First-principles data

When Ni substituting for Zn in Nb2ZnAl3 (P63/mmc) (1 in 6) is calculated with PET-OMat-S (machine-learned potential), the ΔE_sub is -1.37 eV.
When neutral Oᵢ in scheelite-type YVO₄ (periodic cell with 24 atoms) is calculated with DD-r2SCANH, the computed widest gap in the density of states around E_F is 4.735 eV and the computed HOMO-LUMO gap is 4.735 eV. Experimentally, undoped YVO4 (zircon, I41/amd) has a band gap of 3.8 eV (single crystal, optical absorption and reflectance).
We ran optB88-vdW on Sn₂PtSe₆ (#162) and found that its cell volume per atom is 26.0 Å^3/atom.
We ran r2SCAN+rVV10 on Ag_Mn (7-fold site) in MnSe (#25) (1/12 substitution) (remark: doubtful: it includes the strain energy of another functional's geometry) and found that its ΔE_sub is 1.57 eV.
We ran PET-OMat-S (machine-learned potential) on neutral V_Pt (4-fold site) in SrPt₄ZnSb (#2) (pure-element reservoirs, 42-atom supercell) and found that its E_form is 0.42 eV.
We ran DFT-r2SCAN on Pd₃Cu₂ (#139) and found that its Debye temperature Θ_D from the average sound velocity is 302.5 K.
When Ru_Mg in MgC₂ (#136) (1/16 substitution) is calculated with DFT-HSE06, the computed widest gap in the density of states around E_F is 2.904 eV and the computed HOMO-LUMO gap is 2.904 eV.
We ran HSE12 on La₃Ni₄Si₂ (#12) and found that its average DOS within approximately ±0.2 eV of the Fermi level is 0.529 states/eV per atom.
When the (010) surface plane of MgBeCd₂Te₄ (#8) (6.6 Å thick film) is calculated with DFT-HSE06, the ionization potential (IP) is 5.85 eV.
When neutral V_Zr (site 1 of 3) in HfZr₆N₇ (#12) (periodic cell with 28 atoms) is calculated with DFT-HSE06, the average DOS within approximately ±0.4 eV of the Fermi level is 0.243 states/eV per atom.
When Al_Ga in rock-salt GaTe (1/27 substitution) is calculated with DFT-HSE06 (remark: doubtful), the ΔE_sub is -0.47 eV.
When Re_Mo in alpha-MoO₃ (Re doping level: 25%) is calculated with DFT-HSE06, the computed HOMO-LUMO gap is 0.000 eV.